According to DFT-r2SCAN, ScMgSb in P4/nmm has a mean atomic volume of 23.9 Å3/atom.
According to r2SCAN+rVV10, Sn3Sb2Se6 in P-3 has a mean atomic volume of 29.2 Å3/atom.
At the DFT-r2SCAN level, LaPd2Sn in P63/mmc shows a mean atomic volume of 22.2 Å3/atom.
At the DFT-r2SCAN level, CoGe2 in C2/m shows a mean atomic volume of 14.3 Å3/atom.
At the r2SCAN+rVV10 level, H2SeO3 in P212121 shows a mean atomic volume of 10.9 Å3/atom.
According to r2SCAN+rVV10, RbAg2SbS4 in I-42m has a mean atomic volume of 25.3 Å3/atom. As measured, RbAg2SbS4 (P3221) has a volume of 26.49 Å³/atom (diffraction).
According to DFT-r2SCAN, BiPdSbO6 in P-31c has a mean atomic volume of 13.2 Å3/atom.
At the DFT-r2SCAN level, CsPrP4O12 in P21 shows a mean atomic volume of 16.2 Å3/atom. Experimentally, CsPrP4O12 (P21) has a volume of 15.87 Å³/atom (diffraction).
According to r2SCAN+rVV10, ScSnTe3 in P21/m has a mean atomic volume of 31.5 Å3/atom.
At the r2SCAN+rVV10 level, CsRb2AlAs2 in Ibam shows a mean atomic volume of 35.1 Å3/atom.
According to r2SCAN+rVV10, Ba2RhPt3Bi4 in P-4m2 has a mean atomic volume of 25.8 Å3/atom.
According to DFT-r2SCAN, AlTa4S8 in F-43m has a mean atomic volume of 19.1 Å3/atom.